Calculated properties

Within r2SCAN meta-GGA, Ta₆Au₅C₄ [No. 156] is found to have a density of 16.26 g cm⁻³, an energy relative to the most stable decomposition products of -9 meV/atom, an energy of cohesion of 6.84 eV atom⁻¹ and a total DOS at the Fermi energy of 0.30 per eV per atom.
MgZnO₂ [No. 10] was studied in r2SCAN meta-GGA, where its calculated E_g equals 2.56 eV. Experimentally, MgZnO2 (alloy, P63mc) has a band gap of 4.5 eV (film).
Within r2SCAN meta-GGA, Tl₂Ti₂O₅ [No. 12] is found to have a formation energy from the elements of -2.47 eV atom⁻¹.
Within r2SCAN meta-GGA, Tl₂GeO₃ [No. 36] is found to have a K_0 of 19 GPa.
the Co₃InN (310) surface [No. 221] was studied in r2SCAN meta-GGA, where its vacuum work function equals 4.28 eV.
Within r2SCAN meta-GGA, Cu₄Al₄Si₇Se₁₀S₈ [No. 1] is found to have a formation energy from the elements of -0.68 eV atom⁻¹.
Ca₅Cu₂Ga₂As₄S₂ [No. 166] was studied in r²SCAN+rVV10, where its rigidity modulus equals 47 GPa and its Young modulus equals 114 GPa.
NbB [I41/amd] was studied in r2SCAN meta-GGA, where its density equals 7.54 g cm⁻³, its energy relative to the most stable decomposition products equals 22 meV/atom, its energy of cohesion equals 7.14 eV atom⁻¹ and its total DOS at the Fermi energy equals 0.27 per eV per atom. Experimentally, NbB (Cmcm) has a density of 7.5 g/cm³ (theoretical (X-ray) density).
Within HSE06 hybrid DFT, ZnCl2 [P42/mnm] is found to have a calculated E_g of 4.40 eV.
Within the study of a defect (r²SCAN+rVV10, against HSE06's band edges), interstitial hydrogen in BaAgTeF [No. 123] is found to have an E_f(H_i⁺, E_F = E_VBM) of 1.12 eV and an E_form (mid-gap Fermi level, growth conditions favoring the defect) of 1.50 eV.
Within r²SCAN+rVV10, AgCu₃In₄Te₈ [No. 1] is found to have a formation energy from the elements of -0.33 eV atom⁻¹.
Within r2SCAN meta-GGA, TiMoC2 [I41/amd] is found to have a calculated E_g of 0.00 eV.